BaSrTiVO6 (Pmmm)
functional: PET-OMat-S (machine-learned potential)
remark: doubtful: the cell and its end members may not have kept one structure
mixing enthalpy with respect to P4/mmm Sr₂TiVO₆ and P4/mmm Ba₂TiVO₆: 4.638 meV per atom

rock-salt sodium hydride, (110) surface plane, 11.9 Å film
functional: PBEsol
CBM depth below vacuum: 1.33 eV

NbMo₃S₇Se (P3m1), neutral S-on-Mo antisite defect (site 1 of 3), 36-atom cell
functional: PBE+D3(BJ)
average outward displacement of the defect's nearest neighbors: 0.081 Å
maximum atomic displacement in the host lattice: 0.168 Å

EuCo2As2 (I4/mmm), (101) surface, 11.1 Å film
functional: PBEsol
work function φ: 4.57 eV

hexagonal molybdenum monophosphide, (11-20) surface plane, 4.8 Å film
functional: LDA
density of states within about 0.2 eV of the Fermi energy: 0.419 states/eV per atom

WSSe (P-6m2), neutral Se vacancy, 24-atom cell
functional: LDA
computed maximum bandgap in the neighbourhood of the Fermi energy: 0.703 eV
computed gap between the highest occupied and lowest unoccupied levels: 0.703 eV
expt.: WSSe (P3m1): optical gap 1.9 eV (film, 1 layer, 0 K, photoluminescence)

diamond-cubic germanium (Fd-3m)
functional: rSCAN
atomic volume: 22.9 Å³ per atom
expt.: volume 22.64 Å³/atom (298 K, diffraction)

Ru2Pt (Immm), (001) surface, 16.3 Å film
functional: PBE
remark: doubtful: it includes the strain energy of another functional's geometry
surface energy: 3.24 J m-2

MgCdTe₂ (R3m), (11-20) surface plane, 9.3 Å film
functional: LDA
remark: doubtful: it includes the strain energy of another functional's geometry
surface energy: 0.38 J m-2

NbPtSSe₃ (P3m1), neutral S interstitial, 24-atom cell
functional: rev-vdW-DF2
density of states within about 0.4 eV of the Fermi energy: 0.344 states/eV per atom

GaAlNAs (P3m1), (11-20) surface plane, 7.2 Å film
functional: PBE+D3(BJ)
CBM depth below vacuum: 4.53 eV

zinc-blende indium monobismuthide, (110) surface plane, 4.8 Å film
functional: PBE
surface energy: 0.22 J m-2

cubic ceric oxide, N on the O site, 12.5% N
functional: PBE
cell length a: 5.483 Å
average distance from the dopant site to its 4 nearest neighbors: 2.396 Å
relative change in volume per atom: 1.057 %

fcc copper, (001) surface plane, 5.4 Å film
functional: PBE
density of states within about 0.2 eV of the Fermi energy: 0.329 states/eV per atom

NbOBrI (C2)
functional: PBE+D3(BJ)
remark: doubtful
directionally averaged hole effective mass (harmonic mean): 8.001 m0

AuAg₅ (P-3m1), neutral Ag vacancy (site 2 of 3), 24-atom cell
functional: PBEsol
average outward displacement of the defect's nearest neighbors: -0.014 Å
maximum atomic displacement in the host lattice: 0.031 Å

MnSbSe₂I (C2/m), neutral Mn vacancy (next to 4 I and 2 Se), 30-atom cell
functional: r2SCAN0
net spin magnetisation per cell: 23 Bohr magnetons
maximum atom-resolved spin moment: 4.579 Bohr magnetons

Ga5AlAs6 (P1), neutral Al-on-Ga antisite (site 3 of 5), 24-atom cell, from the pure elements
functional: PBEsol
energy of formation: -0.24 eV

Fe₂CoNi (Imm2), (100) surface plane, 6.2 Å film
functional: LDA
remark: doubtful: it includes the strain energy of another functional's geometry
surface energy: 3.15 J m-2

MoNbS₂Se₂ (P-6m2), P on the Se site, 1 in 8
functional: PBE
remark: doubtful: it includes the strain energy of another functional's geometry
substitution energy: 1.29 eV

Sr3ZrTiRuO9 (P3m1)
functional: PBEsol
magnetic moment per atom: 0.13 μB per atom

Hf₂ZrC₂N (C2/m)
functional: PET-OMat-S (machine-learned potential)
atomic volume: 12.4 Å³ per atom

CoCu (P2/m)
functional: PBE
density of states within about 0.2 eV of the Fermi energy: 0.866 states/eV per atom
spin polarization around the Fermi energy: -61.11 %
maximum atom-resolved spin moment: 1.551 Bohr magnetons

La2O3 (P6/mmm), N substituting for O, 1 in 18
functional: SevenNet-l3i5 (machine-learned potential)
substitution energy: 4.97 eV

Cu2O (Pn-3m), (111) surface, 5.0 Å film
functional: HSE06
computed smallest valence-to-conduction band gap at the same k-point: 2.037 eV
expt.: bulk Cu2O (cuprite, Pn-3m): band gap 2.06 eV

rock-salt indium mononitride (Fm-3m)
functional: PBEsol
remark: doubtful
density of states within about 0.4 eV of the Fermi energy: 0.046 states/eV per atom

ZrTiSeSO₄, ultrathin sheet
functional: PBEsol
mean nearest-neighbour distance: 1.968 Å
thickness between the outermost atoms: 5.518 Å
cell length a: 3.238 Å
unit cell dimension b: 3.964 Å
average S nearest-neighbor distance: 1.773 Å
average O nearest-neighbor distance: 1.965 Å

Nb₂SC MAX phase (P6₃/mmc), neutral S vacancy, 32-atom cell, from the pure elements
functional: PBEsol
energy of formation: 2.54 eV

GeSi₃O₈ (Cmmm), neutral Ge-on-Si antisite defect (site 1 of 2), 24-atom cell, from the pure elements
functional: PBEsol+D3(BJ)
remark: doubtful: it includes the strain energy of another functional's geometry
energy of formation: 2.93 eV

Sc₃In₂N₅ (R-3m), Sn on the In site, 1 in 6
functional: PET-OMat-S (machine-learned potential)
substitution energy: 0.61 eV

Ag₅AuIn₂ (C222)
functional: LDA
computed energy band gap: 0.00 eV

trizinc tellurate (R3), neutral Te vacancy, 40-atom cell
functional: r²SCAN
remark: doubtful
maximum atom-resolved spin moment: 0.744 Bohr magnetons